Computed values

PdNiGeSi (Pm) | GGA-PBE | density of states within about 0.2 eV of the Fermi level 0.294 states/eV per atom
Hf4N3 (No. 139), -0.5% biaxial strain in the (001) plane | r2SCAN meta-GGA | density of states within about 0.2 eV of the Fermi level 0.409 states/eV per atom | energy relative to the unstrained cell 0.999 meV/atom | mean in-plane stress, positive in tension -2.475 GPa
MoGeSi (No. 43) | GGA-PBEsol | density of states within about 0.2 eV of the Fermi level 0.302 states/eV per atom
NiMoSi (No. 216) | r2SCAN meta-GGA | density of states within about 0.2 eV of the Fermi level 0.444 states/eV per atom | mean Fermi velocity 1.840 10⁵ m/s | spin polarisation near the Fermi level 33.74 % | largest spin moment on one atom 1.321 μB
ZrNb2MoN4 (P2/m) | GGA-PBE | density of states within about 0.2 eV of the Fermi level 0.289 states/eV per atom
NbTiSr2O6 (No. 123) | BLYP | density of states within about 0.2 eV of the Fermi level 0.236 states/eV per atom
rock-salt hafnium(III) nitride | LAK | density of states within about 0.2 eV of the Fermi level 0.301 states/eV per atom | mean Fermi velocity 10.95 10⁵ m/s
CdI2-type iron dichloride, on the lattice of FeBr2 | rev-vdW-DF2 | density of states within about 0.2 eV of the Fermi level 1.106 states/eV per atom | mean Fermi velocity 1.056 10⁵ m/s | spin polarisation near the Fermi level -100 % | largest spin moment on one atom 3.528 μB [lab value: unstrained FeCl2 (R-3m): ordered moment = 4.2 μB (for Fe, 4.2 K)]
Al2TiAg (No. 187), on the lattice of AgCuAl2 | GGA-PBE | density of states within about 0.2 eV of the Fermi level 0.533 states/eV per atom | mean Fermi velocity 3.911 10⁵ m/s | Drude plasma energy (mean over directions) 4.093 eV | Drude plasma energy (in the basal plane) 4.582 eV | Drude plasma energy (along c) 2.878 eV | resistivity times mean free path, ρλ (mean over directions) 14.25 10⁻¹⁶ Ω m²
WTiHfC (No. 187) | GGA-PBE | density of states within about 0.2 eV of the Fermi level 0.966 states/eV per atom
layered perovskite MoSr2O4 (No. 139) | GGA-PBEsol | density of states within about 0.2 eV of the Fermi level 0.356 states/eV per atom
In2SbBi (No. 11), +2.4% biaxial strain in the (001) plane, other dimensions held | GGA-PBEsol | density of states within about 0.2 eV of the Fermi level 0.285 states/eV per atom | mean in-plane stress, positive in tension 1.884 GPa
ReMoSe4 (No. 187) | SCAN | density of states within about 0.2 eV of the Fermi level 0.509 states/eV per atom
L12-ordered Au3Cu | GGA-PBEsol (remark: doubtful) | density of states within about 0.2 eV of the Fermi level 0.315 states/eV per atom | mean Fermi velocity 8.191 10⁵ m/s
NiCu (Pm-3m) | GGA-PBEsol (remark: doubtful) | density of states within about 0.2 eV of the Fermi level 1.215 states/eV per atom | spin polarisation near the Fermi level -44.37 %
silver antimony diselenide (AgSbSe2) (No. 166) | GGA-PBEsol (remark: doubtful) | density of states within about 0.2 eV of the Fermi level 0.137 states/eV per atom
HgAuLu6 (No. 200) | revPBE | density of states within about 0.2 eV of the Fermi level 1.127 states/eV per atom
TaVSe5 (I4mm), at 3 GPa | GGA-PBEsol | density of states within about 0.2 eV of the Fermi level 0.619 states/eV per atom
In2PtSr (No. 63), +4.5% shear strain between [001] and [100] | LDA (VWN) | density of states within about 0.2 eV of the Fermi level 0.447 states/eV per atom
Fe6PtNi (P4/mmm), +1.5% uniaxial strain along [110], other dimensions held | GGA-PBEsol | density of states within about 0.2 eV of the Fermi level 0.965 states/eV per atom | spin polarisation near the Fermi level -58.62 % | largest spin moment on one atom 2.717 μB | energy relative to the unstrained cell 1.903 meV/atom | uniaxial stress, positive in tension 3.774 GPa
γ-zirconium monohydride | rev-vdW-DF2 | density of states within about 0.2 eV of the Fermi level 0.548 states/eV per atom | mean Fermi velocity 3.602 10⁵ m/s
WNbS4 (No. 8) | optB88-vdW | density of states within about 0.2 eV of the Fermi level 0.462 states/eV per atom
MoZrN2 (No. 164), +3% biaxial strain in the (11-20) plane | GGA-PBE | density of states within about 0.2 eV of the Fermi level 0.317 states/eV per atom | energy relative to the unstrained cell 35.43 meV/atom | mean in-plane stress, positive in tension 16.83 GPa
CuMgPCl (No. 25), +0.75% uniaxial strain along [100] | PW91 | density of states within about 0.2 eV of the Fermi level 0.261 states/eV per atom | mean Fermi velocity 4.583 10⁵ m/s | energy relative to the unstrained cell 0.239 meV/atom | uniaxial stress, positive in tension 0.335 GPa
tantalum disilicide (TaSi2) (No. 139) | r²SCAN+rVV10 | density of states within about 0.2 eV of the Fermi level 0.261 states/eV per atom | mean Fermi velocity 8.016 10⁵ m/s | shear modulus (Hill average) 155.9 GPa | Young's modulus (Hill average) 368.8 GPa | elastic constant C11 294.5 GPa | elastic constant C12 144.3 GPa [lab value: TaSi2 (P6222): Young's modulus = 337 GPa (293 K); TaSi2 (P6422): shear modulus = 151 GPa (295 K, resonant ultrasound spectroscopy)]
LaN (Fm-3m), on the lattice of TmN | WC | density of states within about 0.2 eV of the Fermi level 0.371 states/eV per atom
zirconium(III) nitride (ZrN) (No. 194) | GGA-PBE | density of states within about 0.2 eV of the Fermi level 0.363 states/eV per atom
Co3Ru (No. 166), -3% biaxial strain in the (0001) plane, other dimensions held | optB88-vdW | density of states within about 0.2 eV of the Fermi level 1.352 states/eV per atom | mean Fermi velocity 3.200 10⁵ m/s | spin polarisation near the Fermi level -21.29 % | largest spin moment on one atom 1.457 μB
β-tin elemental silicon (No. 141), -1.2% uniaxial strain along [110] | GGA-PBE | density of states within about 0.2 eV of the Fermi level 0.348 states/eV per atom | mean Fermi velocity 12.58 10⁵ m/s | energy relative to the unstrained cell 1.510 meV/atom | uniaxial stress, positive in tension -2.845 GPa
titanium(III) nitride (TiN), on the lattice of ZrN | RPBE+SOC | density of states within about 0.2 eV of the Fermi level 0.627 states/eV per atom | mean Fermi velocity 5.146 10⁵ m/s | shear modulus (Hill average) 71.40 GPa | Young's modulus (Hill average) 164.5 GPa | elastic constant C11 122.7 GPa | elastic constant C12 56.91 GPa [lab value: unstrained TiN (cubic, Fm-3m): shear modulus = 192 GPa, Young's modulus = 370 GPa]
Nb2PdTe6, free-standing 2D crystal | r2SCAN meta-GGA | density of states within about 0.2 eV of the Fermi level 0.250 states/eV per atom
delta1-molybdenum mononitride | r2SCAN meta-GGA | density of states within about 0.2 eV of the Fermi level 0.536 states/eV per atom | mean Fermi velocity 6.399 10⁵ m/s